formula & space group & case & measured & method & remark & result \\
\hline
Pt4C & Pm-3m & - & - & r2SCAN meta-GGA & - & E_form 0.48 eV atom⁻¹ \\
La2ScTiO6 & P4/mmm & - & - & DFT (PBE) & - & near-Fermi-level density of states (DOS, window half-width ≈ 0.2 eV) 0.418 states/eV per atom; spin polarization P close to the Fermi level 19.69 % \\
ordered In0.5Al0.5Sb & P-4m2 & uniaxial [001] strain of +1.6% & - & DFT (PBEsol) & without LO-TO splitting & ω_max(Γ) 309 1/cm \\
TaSiC2 & P3m1 & - & - & DFT-LDA & - & V/N 12.0 Å³ per atom \\
ordered SnS1.25Se0.75 & Cm & - & SnS1.25Se0.75 (alloy, P-3m1): optical gap = 1.71 eV (300 K, piezoreflectance) & DFT-LDA & - & calculated direct gap Eg,dir 0.592 eV \\
PbZn5S6 & P3m1 & - & - & LDA (VWN) & - & CBM effective mass 0.80 m0 \\
gallium trichloride & - & 2D sheet & - & HSE06 hybrid DFT & - & electron affinity χ 3.37 eV \\
alpha-iron & - & (001) plane strained biaxially by +1% & unstrained Fe (Im-3m): volume = 11.76 Å³/atom (298 K, diffraction) & PET-OMat-S (machine-learned potential) & - & V/N 11.5 Å³ per atom \\